Computed values

Experiment gives bulk ZrTiO4 (alloy, Pbcn) a band gap of 3.65 eV (diffuse reflectance at room temperature). Within DFT-LDA, the (001) surface of ZrTiO4 (P2/c) (5.1 Å film) is found to have a theoretical minimum direct band gap of 2.550 eV.